1. CdSnGe2Te2 (R3m), sheet, 2 layers: PBE+D3(BJ) DOS within ~0.2 eV of E_F 0.352 states/eV per atom
2. chromium tantalate (Cmmm, #65), (010) surface plane, 9.8 Å thick film: DFT (PBE) DOS within ~0.2 eV of E_F 0.135 states/eV per atom, spin polarization around the Fermi energy 99.99 %, highest spin magnetic moment among all atomic sites 3.027 μB
3. InGaAlAs₃ (P3m1, #156), (112̄0) surface plane, 6.2 Å thick film: DFT (PBE) calculated bandgap 0.35 eV
4. In₂NAs (R3m, #160), (112̄0) surface plane, 7.7 Å thick film: DFT (PBEsol) calculated bandgap 0.33 eV
5. zincblende mercuric selenide (F4̄3m, #216), (110) surface plane, 13.0 Å thick film: HSE06 hybrid DFT ionization energy 5.76 eV; vs experiment: HgSe (F-43m): ionisation energy 5.8 eV (photoelectric threshold)
6. spinel CdAl2O4 (Fd-3m): DFT-LDA (remark: doubtful: it includes the strain energy of another functional's geometry) formation enthalpy -2.73 eV per atom; vs experiment: formation enthalpy -1917 kJ/mol (298 K, Kubaschewski's thermochemical tables)
7. RhCo (Pmmn), (100) surface, 7.8 Å film: SevenNet-0 (machine-learned potential) surface energy 2.09 J/m2
8. ordered Sn₀.₂Ge₀.₈Se₀.₄Te₀.₆ (Cm, #8), neutral Hᵢ, 30-atom supercell, referenced to the pure elements: DFT-LDA (remark: doubtful: it includes the strain energy of another functional's geometry) formation enthalpy 1.24 eV